First-principles data

ZnWO4 (P2/c), (010) surface, 11.4 Å film
functional: DFT-r2SCAN
E_vac − E_VBM: 7.45 eV

ordered Al2P0.5Sb0.5Bi (P3m1), (11-20) slab, d_slab = 4.3 Å
functional: DFT-r2SCAN
E_vac − E_VBM: 5.36 eV

Sb2Se2Te (R3m), sheet, 2 layers
functional: DFT (LDA)
remark: doubtful
E_vac − E_VBM: 4.82 eV

ordered Sn0.25Ge0.75 (R3m), (11-20) slab, H-capped slab of thickness 4.2 Å
functional: DFT (LDA)
E_vac − E_VBM: 4.68 eV

3R-tungsten disulfide, two-dimensional structure, 2-layer-thick film
functional: DFT (LDA)
remark: doubtful
E_vac − E_VBM: 5.44 eV
experiment: WS2 (R3m): ionisation energy = 5.74 eV (film, 1 layer)

monoclinic zirconium dioxide, (001) slab, d_slab = 8.0 Å
functional: PBE0@PBE
E_vac − E_VBM: 8.75 eV

ordered In0.5Ga0.5Sb (P3m1), (11-20) slab, d_slab = 6.7 Å
functional: PBE+D3(BJ)
E_vac − E_VBM: 4.75 eV

orthorhombic zinc chloride, (010) slab, d_slab = 7.8 Å
functional: DFT-PBEsol
E_vac − E_VBM: 7.54 eV

4H-zinc selenide (P6_3mc), (10-10) slab, d_slab = 3.5 Å
functional: DFT-PBEsol
E_vac − E_VBM: 5.77 eV
experiment: ZnSe (F-43m): ionisation energy = 6.82 eV (vacuum-cleaved surface)

ordered Al0.25Ga0.75N (Cm), (010) slab, d_slab = 7.9 Å
functional: DFT (LDA)
E_vac − E_VBM: 6.01 eV

B2AlAsSb2 (P3m1), (11-20) slab, d_slab = 3.8 Å
functional: HSE06+D3(BJ)
E_vac − E_VBM: 5.59 eV

Sc2YN3 (Cmcm), (001) slab, d_slab = 9.3 Å
functional: r2SCAN+D3(BJ)-ATM
E_vac − E_VBM: 3.41 eV

ordered BiBrCl0.5I1.5, two-dimensional structure
functional: DFT-PBE
remark: doubtful
E_vac − E_VBM: 6.78 eV

ordered AsSbBr2.5Cl0.5I3, two-dimensional structure
functional: DFT-r2SCAN
remark: doubtful
E_vac − E_VBM: 6.95 eV

Sb6Se2Te7 (C2/m), two-dimensional structure, 2-layer-thick film
functional: DFT-HSE06
E_vac − E_VBM: 5.10 eV

BaZnO2 (P3121), (10-10) surface, 17.0 Å film
functional: DFT-PBEsol
E_vac − E_VBM: 4.21 eV

MoW2S4Se2, two-dimensional structure
functional: PBEsol+U
E_vac − E_VBM: 5.61 eV

magnesium sulfide (P6_3mc), (10-10) slab, d_slab = 10.5 Å
functional: HSE06@PBE
E_vac − E_VBM: 5.04 eV

Ga5Sb4Bi (R3m), (11-20) slab, d_slab = 8.9 Å
functional: DFT-PBE
E_vac − E_VBM: 4.43 eV

LaYS3 (P3m1), (11-20) surface, 9.0 Å film
functional: HSE06@PBE
E_vac − E_VBM: 5.45 eV

ordered In0.25Ga0.25Al0.5P (Cm), (010) slab, d_slab = 7.9 Å
functional: DFT-PBE
E_vac − E_VBM: 5.56 eV

ordered Bi2S1.5Te1.5 (Cm), (010) slab, d_slab = 6.3 Å
functional: DFT-PBEsol
remark: doubtful: the cell's symmetry or starting geometry may have kept it from a lower structure
E_vac − E_VBM: 5.00 eV

Y2Sc3N5 (I4/mmm), (110) slab, d_slab = 4.7 Å
functional: DFT-PBE
E_vac − E_VBM: 3.02 eV

sphalerite-type cadmium telluride, (110) slab, d_slab = 11.5 Å
functional: DFT-PBEsol
E_vac − E_VBM: 5.24 eV
experiment: ionisation energy = 5.78 eV ((110) face)

SnSi (Pmma), (100) surface, 6.3 Å film, hydrogen-capped
functional: DFT-PBE
E_vac − E_VBM: 4.71 eV

ordered SnS1.5Se0.5 (Pmc2_1), two-dimensional structure, 1 layer thick
functional: r2SCAN+rVV10
remark: doubtful
E_vac − E_VBM: 6.56 eV

3R-MoSe2 (R3m), sheet, 1 layer
functional: MS2
E_vac − E_VBM: 5.46 eV

ordered GeS0.5Se0.5 (Cm), (010) slab, d_slab = 5.8 Å
functional: HSEsol
E_vac − E_VBM: 5.00 eV
experiment: GeS0.5Se0.5 (alloy, Pnma): ionisation energy = 5.6 eV (XPS)

AlCuLi2As2 (R3m), (11-20) slab, d_slab = 4.1 Å
functional: DFT-PBE
E_vac − E_VBM: 3.77 eV

PbZnO2 (P21/m), (010) surface, 9.2 Å film
functional: DFT-PBEsol
remark: doubtful: the cells may differ in a second way, such as a distortion that only some of them made, so their differences needn't come from the stated change
E_vac − E_VBM: 5.22 eV

SnCs2Br2I4 (Imm2), (110) slab, d_slab = 13.7 Å
functional: DFT-PBE
E_vac − E_VBM: 5.79 eV

Sc2AlN3 (I4/mmm), (110) surface, 6.6 Å film
functional: DFT-PBE
E_vac − E_VBM: 3.61 eV